Calculated properties

At the vdW-DF-C09 level, MnNi5Pt2 [#65] shows a density of states within about 0.2 eV of the Fermi level of 1.423 states/eV per atom, a spin polarisation near the Fermi level of -38.00 % and a largest spin moment on one atom of 3.132 μB. According to r2SCAN, O3PbSn [#227] (under 6 GPa) has a calculated band gap of 0.00 eV. When O3PbSn (Fd-3m) at ambient pressure is measured, the band gap is 2.8 eV (powder, UV-vis diffuse reflectance). According to PBEsol, Na5NpO6 [#12] has a lowest optical phonon at the zone centre (negative if imaginary) of 56.43 cm⁻¹, a mean electronic relative permittivity of 3.412 and a long-wavelength refractive index (mean over directions) of 1.847. According to MS0, Cd3PbS2Te2 [#160] has a mean electron mass of 0.20 electron masses. According to HSE06, Tl2BaPb2Te4 [C2/m] has a calculated band gap of 0.85 eV. At the PBEsol level, L10 MnPt shows a lattice constant a of 2.742 Å, a lattice constant c of 3.698 Å, a density of 14.94 g/cm³, a mean distance to the nearest neighbour of 2.679 Å, a shortest distance from Mn to its first shell of neighbours of 2.679 Å and a longest distance from Mn to its first shell of neighbours of 2.742 Å. Measurements on it find a = 2.83, c = 3.66 Å (diffraction). According to PBEsol, LaLiO6Ti2 [#38] (remark: doubtful) has a hole mass (harmonic mean over directions) of 1.302 m_e. According to SCAN+rVV10, As4CdGa4Se [#8] (remark: doubtful: it includes the strain energy of another functional's geometry) has an energy of formation of -0.40 eV per atom. According to SevenNet-l3i5 (machine-learned potential), F3K3O3Te [#146] has a shear modulus (Hill average) of 14.99 GPa, a Young's modulus (Hill average) of 38.62 GPa, an elastic constant C11 of 56.22 GPa, an elastic constant C12 of 26.13 GPa, an elastic constant C13 of 20.83 GPa and an elastic constant C33 of 35.50 GPa. At the r2SCAN level, Ru2TaTi [#51] shows a density of states within about 0.2 eV of the Fermi level of 0.570 states/eV per atom. At the r2SCAN level, TaMoAsP [Imm2] shows a density of states within about 0.2 eV of the Fermi level of 0.357 states/eV per atom and a mean Fermi velocity of 5.046 10⁵ m/s. At the PBEsol level, CaUSi4 [Pmma] (remark: not the ground state) shows a density of states within about 0.4 eV of the Fermi level of 1.139 states/eV per atom, a spin polarisation near the Fermi level of 31.55 % and a largest spin moment on one atom of 1.200 μB. According to rVV10, C17H22O5S [P1] (at 6 GPa) (remark: doubtful) has a mean electron mass of 9.15 electron masses. According to r2SCAN, GeSc2Te4 [#160] has a density of states within about 0.2 eV of the Fermi level of 0.191 states/eV per atom. At the LDA level, 2H-Se2W [#194] shows a volume of 19.5 Å³ per atom. When it is measured, the volume is 20.15 Å³/atom (diffraction). At the PBEsol level, F3Lu [#221] (+2.4% strain along [001], no Poisson relaxation) shows a lowest optical phonon at the zone centre (negative if imaginary) of 99.24 cm⁻¹, a mean electronic relative permittivity of 2.020, a long-wavelength refractive index (mean over directions) of 1.421 and a birefringence (extraordinary less ordinary index) of 0.003. In the lab, unstrained F3Lu (Pnma) shows an electronic permittivity of 2.367 (along b, 295 K, polarized infrared reflectance) and a refractive index of 1.525 (at 589 nm, only one index listed). According to HSE06+D3(BJ), FeMnSe2 [#115] (+3% strain along [001], no Poisson relaxation) has a net moment of 1.75 μB per atom. At the HSE12s level, Ga7N4P2Sb [#160] shows a calculated band gap of 0.00 eV. According to HLE16, Cu2S2Se2TiZn [#1] (remark: doubtful) has a hole mass (harmonic mean over directions) of 1.116 m_e. According to PBEsol, ordered W0.5Mo0.5Pt [#123] (remark: without LO-TO splitting) has a top optical phonon of 223 cm⁻¹. At the WC level, Sr2Sn [Pnma] shows a calculated smallest direct gap of 0.242 eV. According to PET-OMat-S (machine-learned potential), Ti2Fe2Rh2SiAl [P-4m2] (on the lattice of Ti2Fe2Rh2GaAl) has an elastic constant C44 of 99.36 GPa, a Poisson's ratio (Hill average) of 0.303, a longitudinal speed of sound in a polycrystal of 6.489 km/s, a transverse speed of sound in a polycrystal of 3.451 km/s and an elastic Debye temperature of 484.6 K. According to PBEsol, CaTiS3 [Pm-3m] has a volume of 20.5 Å³ per atom. According to rVV10, C10H10Cl2CdN6O2 [#2] (remark: doubtful) has a mean electron mass of 4.16 electron masses.